Formula	Symmetry	Case	Theory	Remark	E_vac − E_VBM [eV]	experiment
chalcopyrite ZnSnP2	I-42d	(110) surface, 4.0 Å film	PBEsol+D3	-	5.40	ZnSnP2 (I-42d): ionisation energy = 5.2 eV
GaInPAs	R3m, #160	(11-20) surface, 12.4 Å film	r2SCAN+D3(BJ)	-	5.30	-
MgCaS2	R-3m, #166	(10-10) surface, 5.6 Å film	HSEsol	-	5.30	-
SnGeSeTe	Pm, #6	sheet, 2 layers	PBE	doubtful	3.61	-